Simulation summary

GeSiC (#156), pressure: 12 GPa
functional: DFT (PBEsol)
lowest Γ-point phonon frequency excluding acoustic modes (imaginary reported as negative): 64.79 cm-1

ordered In0.5Al0.25Ga0.25Se (#1)
functional: DFT (PBEsol)
remark: without LO-TO splitting
highest-frequency Γ mode without LO–TO splitting: 365 cm-1

GaZnMgAgS4 (#82)
functional: DFT (PBEsol)
longitudinal sound velocity vl (polycrystalline): 5.062 km/s
polycrystalline shear wave velocity: 2.430 km/s
Debye temperature derived from elastic moduli: 295.5 K

Sn3Ga3Au2CuZr3 (#2), biaxial ε∥ = -3%, (010) plane
functional: PET-MAD-S 1.6 (machine-learned potential)
lowest Γ-point phonon frequency excluding acoustic modes (imaginary reported as negative): 31.19 cm-1

LaCaCu2Ga2 (P-3m1)
functional: optB88-vdW
cell volume per atom: 21.6 Å³ per atom

FeCoSb (#129)
functional: HISS
magnetic moment per atom: 1.50 μB/atom

BaCaAg2AsP (C2/m)
functional: HSE06 hybrid DFT
heat of formation: -0.85 eV/atom

Pb3CaF8 (#221)
functional: r2SCAN meta-GGA
mass density: 6.907 g/cm^3
mean distance to the closest neighbouring atom: 2.448 Å
cell length a: 5.805 Å
mean Ca–neighbor distance (8 nearest neighbors): 2.415 Å
mean Pb–neighbor distance (8 nearest neighbors): 2.548 Å

CuScSi (#194), biaxial ε∥ = -0.8%, (0001) plane
functional: rSCAN
electronic density of states near the Fermi level (within about 0.2 eV): 0.398 states/eV per atom
total energy per atom referenced to zero strain: 1.769 meV atom⁻¹
half-trace of the in-plane stress tensor (compression negative): -2.046 GPa

AlLu3C (#221), constrained to the Sc3AlC lattice
functional: WC
electronic density of states near the Fermi level (within about 0.2 eV): 0.252 states/eV per atom

PbNb2C (#194)
functional: HSE06 hybrid DFT
elastic constant C33: 240.5 GPa
elastic constant C44: 87.24 GPa
Poisson's ratio (Voigt–Reuss–Hill average): 0.298
longitudinal sound velocity vl (polycrystalline): 5.088 km/s
polycrystalline shear wave velocity: 2.732 km/s
Debye temperature derived from elastic moduli: 358.4 K

ordered NaIn0.5Al0.5Se2 (#82)
functional: DD-RSH-CAM
computed E_gap: 3.71 eV

Pd2Ti (#139)
functional: HSE06 hybrid DFT
remark: without LO-TO splitting
highest-frequency Γ mode without LO–TO splitting: 216 cm-1

Fe3WSi2 (#123)
functional: SevenNet-0 (machine-learned potential)
remark: doubtful: it relaxed to a cell whose proportions differ from the given one's by over 8%
cell volume per atom: 11.6 Å³ per atom

SiO2 (#9)
functional: DFT (PBEsol)
remark: without LO-TO splitting
highest-frequency Γ mode without LO–TO splitting: 1224 cm-1
lab value: SiO2 (P42/mnm): highest zone-centre phonon = 966.2 cm⁻¹ (Raman)

In2AgPSe2 (#119), biaxial ε∥ = +1%, (001) plane
functional: PET-MAD-S 1.6 (machine-learned potential)
lowest Γ-point phonon frequency excluding acoustic modes (imaginary reported as negative): 31.71 cm-1